When Y<sub>2</sub>Se<sub>2</sub>Te in I-4m2 is calculated with WC, the computed energy gap is 0.43 eV.
When Ba2CaSn3O9 in P-3m1 (on the lattice of Ba2CaTi3O9) is calculated with HSE06, the computed energy gap is 4.42 eV.
We ran PW91 on a two-dimensional crystal of magnesium dibromide and found that its computed energy gap is 4.78 eV.
When B2 rubidium fluoride is calculated with r2SCAN, the computed energy gap is 7.26 eV. In the lab, RbF (phase not stated) shows a band gap of 10.3 eV (single crystal, direct).
When a two-dimensional crystal of Hf<sub>2</sub>SSe<sub>2</sub>Te is calculated with optB86b-vdW, the computed energy gap is 0.00 eV.
We ran r2SCAN on Si<sub>8</sub>CGe<sub>7</sub> in Amm2 (uniaxial strain ∥ [100]: +2%, transverse dimensions constant) and found that its computed energy gap is 0.00 eV.
When B2 potassium iodide (ε<sub>biax</sub> = +2.4% in the (110) plane) is calculated with HSE06@PBE, the computed energy gap is 4.20 eV. In experiments on unstrained KI (rocksalt, Fm-3m), the band gap is 6.3 eV (80 K, direct, Γ15(3/2)-Γ1 interband threshold, optical absorption).
We ran HSEsol on hafnium titanate in Pmn2<sub>1</sub> (at a pressure of 20 GPa) and found that its computed energy gap is 4.16 eV. Experiment gives HfTiO4 (orthorhombic, Pbcn) an optical gap of 3.42 eV (film, as deposited, indirect allowed transition, XPS Hf:Ti 0.48:0.52, optical absorption).
When Pb<sub>4</sub>SeS<sub>3</sub> in Pm-3m (ε<sub>biax</sub> = +2.4% in the (001) plane) is calculated with PBE, the computed energy gap is 0.50 eV.
We ran B3PW91 on CdI2-type tin(IV) selenide (under uniaxial strain of +1% in the [1-100] direction) and found that its computed energy gap is 1.26 eV. Experiment gives unstrained SnSe2 (P-3m1) a band gap of 1.23 eV (piezoreflectance and absorption).
We ran PBE on MgZnO<sub>2</sub> in P3m1 and found that its computed energy gap is 1.46 eV. When Mg0.5Zn0.5O (alloy) is measured, the band gap is 4.5 eV (film, metastable solid solution).
When WMoS2Se2 in Pm is calculated with HSE06@PBE, the computed energy gap is 1.32 eV. When WMoS2Se2 (alloy, P63/mmc) is measured, the optical gap is 1.74 eV (nanostructure, UV-Vis absorbance).